Q: What does r2SCAN give for VTcOsP in I-4, tetragonal?
A: The V/N is 13 Å3/atom.

Q: What does r2SCAN give for La₂CuCoO₆ in R-3, rhombohedral?
A: The maximum on-site magnetic moment is 0.82 μ_B, the μ_0M_s is 0.20 T and the energy of the lowest non-ferromagnetic order relative to the ferromagnetic state is 49 meV per magnetic atom.

Q: What does r2SCAN+U give for BaFeO₃ in P-3m1, trigonal?
A: The net magnetic moment μ is 0.1 μB/atom.
In the lab, BaFeO3 (cubic perovskite, Pm-3m) shows a saturation moment per atom of 0.7 μB (powder, in a saturating field, magnetisation).

Task: estimate the r2SCAN result for ZrMn₂Si₂ in I4/mmm, tetragonal.
Answer: calculated density 5.90 g/cm3, E_hull (compound itself excluded from the hull) -2 meV per atom, cohesive energy per atom 4.92 eV/atom and density of states at the Fermi level 0.41 per eV per atom

Q: What does r2SCAN give for Pr₂CuScO₆ in P2₁/c, monoclinic (remark: 4f levels left out)?
A: The calculated lowest direct bandgap is 1.49 eV.

Task: estimate the r2SCAN result for LiNiAl₂ in Fm-3m, cubic.
Answer: calculated density 4.00 g/cm3, E_hull (compound itself excluded from the hull) -17 meV per atom, cohesive energy per atom 3.83 eV/atom and density of states at the Fermi level 0.24 per eV per atom

Task: estimate the r2SCAN result for LuThPt in Fmmm.
Answer: V/N 26 Å3/atom

Task: estimate the r2SCAN+rVV10 result for RbMgPO4 in R-3.
Answer: net magnetic moment μ 0.0 μB/atom

Q: What does r2SCAN give for Li₂Mn₃N₃ in Pmmn, orthorhombic?
A: The net magnetic moment μ is 0.0 μB/atom.

Q: What does PBE give for ThFeSi in I4₁md, tetragonal?
A: The maximum on-site magnetic moment is 1.14 μ_B, the μ_0M_s is 0.00 T, the unsigned degree of spin polarisation at EF is 0.0 % and the energy of the lowest non-ferromagnetic order relative to the ferromagnetic state is -14 meV per magnetic atom.

Task: estimate the r2SCAN result for NaMg₄Ag₅ in P4/m, tetragonal (nonmagnetic calculation).
Answer: calculated density 5.83 g/cm3, cohesive energy per atom 2.37 eV/atom and density of states at the Fermi level 0.282 per eV per atom

Task: estimate the r2SCAN result for SrSi₂S₅ in I-42d, tetragonal.
Answer: heat of formation -1.2 eV/atom